formula	space group	lab value	functional	remark	result
Be3HgTe4	P-43m	-	DFT-PBEsol	without LO-TO splitting	top zone-centre optical mode 475 cm^-1
titanium ditelluride	P6_3mc	TiTe2 (P-3m1): band gap = 0 eV (metallic, no gap)	r²SCAN+rVV10	-	theoretical bandgap energy 0.00 eV
KNa2H2F	Amm2	-	DFT-PBEsol	-	isotropic aggregate VP 5.107 km/s; aggregate shear-wave velocity VS 3.034 km/s; θD^el 397.9 K
LaCo3Al2	P6/mmm	-	OFR2	doubtful	average volume per atom 15.1 Å3/atom
MnGe2I6	C2/m	-	r²SCAN+rVV10	doubtful	mh* (harmonic average over directions) 1.065 m₀
CN	Pnnm	-	PET-OMAD-S (machine-learned potential)	-	average volume per atom 6.2 Å3/atom
Na4AuCl3	Pm-3m	-	PBEsol0	-	theoretical lowest direct band-gap energy E_dir 4.827 eV
Zr2C	P-3m1	-	PET-MAD-S 1.6 (machine-learned potential)	-	average volume per atom 17.9 Å3/atom